## RhCuAl4 in I422, Zn substituting for Al, 1 in 16
DFT-PBE results
substitution energy E_sub: 0.47 eV

## wurtzite GaN in P63mc, neutral Ga vacancy, 36-atom cell
DFT-PBEsol results
total magnetization of the cell: 2.982 μB
largest single-site spin moment (m_max): 0.438 μB

## (110)-oriented YPaO4 surface in I4_1/amd, 7.5 Å thick film
SCAN results
ionization potential (IP): 5.17 eV

## (11-20)-oriented In2GaAs3 surface in P3m1, 6.3 Å thick film
DFT (LDA) results
remark: doubtful: it includes the strain energy of another functional's geometry
E_surf: 0.69 J m-2

## Nb5VSn2 in P-4m2
AM05 results
E_form: -0.19 eV per atom

## Ga3Al2P2As3 in R3m, (11-20) surface, 8.0 Å film
DFT-PBE results
computed minimum direct band gap: 1.497 eV

## 2H-tungsten diselenide in P6_3/mmc, biaxially strained by +1% in the (0001) plane
PBE+D3(BJ) results
cell length a: 3.310 Å
cell parameter along the c axis: 12.75 Å
observed: unstrained WSe2 (P63/mmc): a = 3.286 Å (synchrotron powder XRD)

## (010)-oriented In2AlGaP4 surface in Cm, 10.1 Å thick film
r2SCAN+D4 results
electron affinity χ: 4.21 eV

## InGaN2 in Cm
PBE+D3(BJ) results
volume per atom: 13.8 A^3/atom

## (110)-oriented NbVO4 surface in I4_1md, 9.4 Å thick film
DFT-PBEsol results
mean nearest-neighbor separation: 1.894 Å
film thickness (nucleus to nucleus): 9.074 Å
minimum nearest-neighbour distance: 1.818 Å

## gallium(III) phosphide in R-3m, neutral Ga-on-P antisite (Ga_P), 28-site supercell
DFT-PBE results
average outward breathing displacement of the defect's nearest neighbours: 0.084 Å
maximum host-atom displacement Δr_max: 0.105 Å

## (001)-oriented nickel monosulfide surface in Fm-3m, 18.6 Å thick film
DFT-PBEsol results
work function φ: 5.19 eV

## cadmium hafnate in R3c
SevenNet-l3i5 (machine-learned potential) results
E_form: -2.53 eV per atom

## spinel zinc indate in Fd-3m, neutral vacant In site (Va_In), 28-site supercell
DFT (LDA) results
remark: doubtful
total magnetization of the cell: 3 μB
largest single-site spin moment (m_max): 0.421 μB

## GaAl2F9 in Cmmm, O atom occupying a F lattice site (O_F) (site 4 of 4), site fraction 1/18
HSE06@PBE results
remark: doubtful
computed widest DOS gap near the Fermi level EF: 3.673 eV

## (010)-oriented Ti3CoPd2Ge3 surface in Amm2, 5.7 Å thick film
DFT (r2SCAN) results
work function φ: 3.88 eV

## In2CO in P3m1
DFT-PBE results
volume per atom: 17.1 A^3/atom

## CuAl2-type Ta2Ni in I4/mcm, (101) surface, 9.4 Å film
DFT (LDA) results
E_surf: 3.11 J m-2

## KRbSn2O3 in R-3m
MACE-MPA-0 (machine-learned potential) results
remark: doubtful: the cell and its end members may not have kept one structure
ΔH_mix relative to Rb2Sn2O3 (R-3m) and K2Sn2O3 (R-3m): -0.165 meV atom⁻¹

## TiO2-II in Pbcn, (100) surface, 9.1 Å film
DFT-PBEsol results
computed minimum direct band gap: 2.436 eV
observed: bulk TiO2 (anatase, I41/amd): smallest direct gap = 3.5 eV

## (001)-oriented rock salt lead(II) selenide surface in Fm-3m, 15.3 Å thick film
HSE03 results
electron affinity χ: 3.62 eV
observed: PbSe (Fm-3m): electron affinity = 4.2 eV

## HfSnS3Se, nanosheet
hybrid DFT (HSE06) results
remark: doubtful
ionization potential (IP): 6.75 eV

## (010)-oriented hafnium orthosilicate surface in Cmmm, 13.0 Å thick film
DFT-PBEsol results
ionization potential (IP): 7.25 eV

## wurtzite InAs in P63mc
PET-OMAD-S (machine-learned potential) results
volume per atom: 28.3 A^3/atom
observed: InAs (F-43m): volume = 27.79 Å³/atom (diffraction)